Computed values

compound, space group, system, method, remark, calculated VBM–CBM gap [eV], measured
spinel MgSc2Te4, -, -, G0W0 with spin-orbit coupling, -, 1.38, -
Al2CNOSc, R-3m, -, HSE06, -, 1.09, -
Mg3BN3, P63/mmc, -, r2SCANh, -, 2.51, -
Al4Co25, I-43m, -, r²SCAN, -, 0.00, -
Li3Ho5S8, I4/mmm, -, r²SCAN, 4f levels left out, 0.00, -
NaLaTa2O7, I-4m2, -, HSE06, -, 3.85, -
Cu2GeS2Te, Imm2, -, HSE06, -, 1.01, -
Cs4S4Si, P42/nmc, -, HSE06, -, 3.72, -
Hf3AlN, Cmcm, -, r²SCAN, -, 0.00, -
BiSbSe3, Pnma, -, HSE06+D3, -, 1.18, -
Ge2Se5Sr2, P21/c, -, HSE06, -, 2.15, -
B10CuTh2, Pbam, -, HSE06, -, 0.00, -
GaScTe3, Cmc21, -, r2SCAN+rVV10, -, 0.51, -
Ba2CaFO5Sb, I4mm, -, r²SCAN, -, 4.00, -
α-Bi2Te3, -, spin-unpolarized, r2SCAN+rVV10, -, 0.69, "Bi2Te3 (tellurobismuthite, R-3m): band gap 0.15 eV"
Fe8Ge, I4/mmm, -, r²SCAN, -, 0.00, -
CrN2, P63/mmc, -, r²SCAN, -, 0.75, -
antiperovskite BrNa3O, -, -, r²SCAN, -, 2.61, -
Ba3HfNb4O15, P4bm, -, G0W0 with spin-orbit coupling, -, 4.01, -
NaBa2IO6, Fm-3m, -, HSE06, -, 4.39, -
Ag2HgGeTeSe3, P1, -, HSE06, -, 0.89, -
KZnSb, P-6m2, -, r²SCAN, -, 0.88, -
Al2Se2S, Cc, -, r²SCAN, -, 3.24, -
Al2SSi, I-42d, -, DD-RSH-CAM, -, 1.85, -
t-HfO2, -, -, HSE06, -, 6.37, HfO2 (phase not stated): band gap 6.0 eV (gate oxide)
CaY2Se2S2, P2/m, -, HSE06, -, 2.38, -
CsCu2Br3, Cmcm, -, GW (G₀W₀@HSE06), -, 3.54, "optical gap 3.89 eV (powder, photoluminescence excitation peak at room temperature)"
MoN2Ti, Pmmn, -, HSE06, -, 0.00, -
Cu2Se3SiTeZn, P1, -, HSE06, -, 1.76, -
MgMo3S4, P1, -, r²SCAN, -, 1.41, -
YBi(PO4)2, I-4m2, -, HSE06, -, 6.24, -
diamond-cubic Ge, Fd-3m, -, HSE06, -, 0.80, -